First-principles data

MgZn4S4Se (No. 160), (0001) biaxial strain, ε = +2.4%
functional: PET-MAD-S 1.6 (machine-learned potential)
atomic volume: 21 Å^3/atom

intermetallic MoNbAl4 (No. 3)
functional: PBE
atomic volume: 16 Å^3/atom

BAlNSb (No. 25), P = 6 GPa
functional: LDA
atomic volume: 13 Å^3/atom

copper zinc tin oxide Cu2ZnSnO4 (No. 164), (0001) biaxial strain, ε = -1%
functional: PBEsol
atomic volume: 13 Å^3/atom

rock salt LaTe (No. 225)
functional: rVV10
atomic volume: 35 Å^3/atom
measured: volume 33.32 Å³/atom (diffraction)

intermetallic GaIn (No. 166)
functional: PBE
atomic volume: 23 Å^3/atom

intermetallic MnFeNi2 (No. 47)
functional: MEAM (force field)
remark: not the ground state
atomic volume: 12 Å^3/atom

zinc blende GaAs
functional: LDA
atomic volume: 22 Å^3/atom
measured: volume 22.59 Å³/atom (diffraction)

B2NP (No. 187), P = 2 GPa
functional: r2SCAN+D3(BJ)
atomic volume: 12 Å^3/atom

LaAl2Ge2 (P-3m1), -0.75% biaxial strain in the (0001) plane
functional: PBE
atomic volume: 23 Å^3/atom
measured: unstrained LaAl2Ge2 (P-3m1): volume 22.43 Å³/atom (diffraction)

intermetallic InAlBi2 (No. 166)
functional: PBEsol
atomic volume: 28 Å^3/atom

magnesium antimonide Mg3Sb (No. 221)
functional: r²SCAN
atomic volume: 22 Å^3/atom

Pb3HfSn2O9 (P4/mmm)
functional: SevenNet-l3i5 (machine-learned potential)
atomic volume: 14 Å^3/atom

Ga5P3As2 (No. 160)
functional: GFN1-xTB (tight binding)
atomic volume: 23 Å^3/atom

intermetallic WMo2 (No. 69), [010] axis strained uniaxially by -2%
functional: EAM (force field)
atomic volume: 16 Å^3/atom

silver copper oxide AgCu7O4 (No. 12)
functional: PBE
atomic volume: 14 Å^3/atom

intermetallic Li4Rh2MgPb (No. 160)
functional: PBE
atomic volume: 16 Å^3/atom

ScAlN2 (P4/mmm)
functional: PW91
atomic volume: 10 Å^3/atom

lithium thorium nitride Li2ThN2 (No. 147), P = 9 GPa
functional: r²SCAN
atomic volume: 12 Å^3/atom
measured: Li2ThN2 (P-3) at ambient pressure: volume 13.11 Å³/atom (diffraction)

NbMoS2Se2 (No. 187), (0001) biaxial strain, ε = +1.5%
functional: GFN1-xTB (tight binding)
remark: doubtful: it relaxed to a cell whose proportions differ from the given one's by over 8%
atomic volume: 18 Å^3/atom

lanthanum manganese vanadium oxide La2MnVO6 (No. 148)
functional: PET-OMat-S (machine-learned potential)
atomic volume: 13 Å^3/atom

barium calcium tantalum oxide Ba3CaTa2O9 (No. 194)
functional: r²SCAN
atomic volume: 16 Å^3/atom

Li2BiAsO6 (No. 146)
functional: PBEsol
atomic volume: 11 Å^3/atom

ZnCd2SSe2 (Imm2)
functional: PBE
atomic volume: 26 Å^3/atom